First-principles data

[r2SCAN] orthorhombic ordered Cd0.5Hg0.5S (Pmn21, No. 31), (100) facet, d_slab = 6.3 Å: ⟨dNN⟩ = 2.478 Å, height difference between the highest and lowest nuclei in the film = 4.461 Å, shortest interatomic distance d_min = 2.435 Å
[RPBE] trigonal ordered Sn0.2Si0.8C (P3m1, No. 156), Bi_Sn center, 1 of 4 replaced (remark: doubtful: it includes the strain energy of another functional's geometry): substitutional energy = 2.84 eV
[PBEsol] cubic trivanadium silicide, Sb_Si center, 1 of 8 replaced: mean density of states in a window of roughly ±0.4 eV centred on EF = 1.198 states/eV per atom
[optB88-vdW] TiSnS3Te (P3m1), neutral Te interstitial, 24-atom cell: mean density of states in a window of roughly ±0.4 eV centred on EF = 0.378 states/eV per atom
[r2SCAN+D3(BJ)-ATM] In2Al2As3P (Fmm2), neutral P vacancy, 40-atom cell, from the pure elements (remark: doubtful: it includes the strain energy of another functional's geometry): E_form = 3.78 eV
[r2SCAN+D3(BJ)] tetragonal ordered Sn0.5Ge0.5S2 (I41/a, No. 88), nanosheet, layer number N = 1: valence band maximum below the vacuum level = 6.06 eV
[LDA] rutile hafnia (P42/mnm, No. 136), (100) facet, d_slab = 12.1 Å: theoretical energy band gap = 3.96 eV; vs lab value: bulk HfO2 (monoclinic, P21/c): band gap = 5.7 eV
[PBEsol] CsI3 (Pnma), (001) surface, 15.7 Å film (remark: doubtful: it includes the strain energy of another functional's geometry): surface formation energy = 0.11 J m⁻²
[PBE0@PBE] monoclinic Ge2SiN4 (P21/m, No. 11), Si_Ge^{0} center (site 1 of 2), 28-atom simulation cell: theoretical max. energy gap near EF = 5.239 eV, theoretical highest occupied to lowest unoccupied eigenvalue gap = 5.239 eV
[HSE06] MgTiO3 (magnesium titanate), V_O^{0} center in a sheet, 30-atom simulation cell (remark: doubtful): electron affinity = 2.92 eV
[LDA] Li, (0001) film, about 10 Å thick: mean density of states in a window of roughly ±0.2 eV centred on EF = 0.517 states/eV per atom
[r2SCAN+rVV10] WMoSe4 (Pmmn), sheet, 2 layers: electron affinity = 3.96 eV
[PBEsol] tetragonal YBiO4 (I41/amd, No. 141), Pb_Y center, 1 of 4 replaced: theoretical highest occupied to lowest unoccupied eigenvalue gap = 0.000 eV
[PBE+D3] trigonal In3PSb2 (P3m1, No. 156), (11-20) facet, d_slab = 9.1 Å: valence band maximum below the vacuum level = 4.72 eV
[HSE06@PBE] monoclinic AlCl3 (aluminium chloride) (C2/m, No. 12), nanosheet, 2 ML: theoretical minimum vertical band gap = 6.870 eV
[rigid-ion Morse (force field)] reidite (zirconium silicate) (I41/a, No. 88): average volume per atom = 9.9 Å3/atom; vs lab value: volume = 10.09 Å³/atom (diffraction)
[BLYP] monoclinic Ti3Nb2Ru5 (P2/m, No. 10): average volume per atom = 15.8 Å3/atom
[HSE06@PBE] α-quartz silica (P3221, No. 154), (0001) facet, d_slab = 7.4 Å: theoretical energy band gap = 5.41 eV; vs lab value: bulk SiO2 (quartz, P3121): band gap = 9.0 eV (approximate)
[vdW-DF] orthorhombic ordered PtGe0.5Si0.5 (Pmma, No. 51): mean density of states in a window of roughly ±0.2 eV centred on EF = 0.183 states/eV per atom
[PBE] monoclinic ordered W0.5Mo0.5InAs (C2/m, No. 12), (100) facet, d_slab = 18.7 Å: mean density of states in a window of roughly ±0.2 eV centred on EF = 0.824 states/eV per atom
[PBEsol] CaPbTi2O6 (P4mm), neutral Pb-on-Ti antisite (site 1 of 2), 40-atom cell, from the pure elements: E_form = 8.40 eV
[PET-OMat-S (machine-learned potential)] tetragonal Co3Ni3Sb2 (P4mm, No. 99): second-order elastic constant C44 = 97.91 GPa
[rev-vdW-DF2] monoclinic ordered Sn0.5Ge0.5S0.5Se0.5 (Pm, No. 6): a = 4.425 Å, unit-cell parameter b = 3.935 Å, c = 11.07 Å
[PBEsol] rock salt tin(II) telluride, (001) facet, d_slab = 12.5 Å: surface formation energy = 0.23 J m⁻²
[r2SCAN+D4] orthorhombic InAs (indium arsenide) (Imm2, No. 44), Cd_In center, (110)-oriented, in-plane biaxial strain of +2.25%, 1 of 16 sites doped: theoretical highest occupied to lowest unoccupied eigenvalue gap = 0.000 eV
[PET-OMat-S (machine-learned potential)] rhombohedral ordered Si0.5Ge0.5 (R3m, No. 160), (11-20) facet, hydrogen-terminated film, 13.9 Å thick: surface energy referenced to the bulk and molecular H2 = 0.158 J m⁻²
[r2SCAN] MgS (P63mc), (10-10) surface, 10.5 Å film: electron affinity = 3.72 eV
[PBEsol] GeCrTe3, nanosheet: theoretical max. energy gap near EF = 0.439 eV, theoretical highest occupied to lowest unoccupied eigenvalue gap = 0.439 eV
[PBEsol] 4H-germanium, Ge_i^{0} center, 32-atom simulation cell (remark: doubtful: the moment doesn't fit the electron count, so bands are partly filled on this k-mesh): total spin moment per cell = 0.668 μ_B, highest spin moment of any atom = 0.104 μ_B
[PBE] trigonal WCoAl (P3112, No. 151), (0001) facet, d_slab = 4.3 Å: electron work function = 4.54 eV
[PET-OMat-S (machine-learned potential)] cubic InW3 (Fm-3m, No. 225) (remark: doubtful: the cell and its end members may not have kept one structure): ΔH_mix from the Im-3m end members W and In = 593.6 meV/atom
[PW91] cubic YAg4In (F-43m, No. 216), Ag_Y^{0} center, 24-atom simulation cell: mean density of states in a window of roughly ±0.4 eV centred on EF = 0.327 states/eV per atom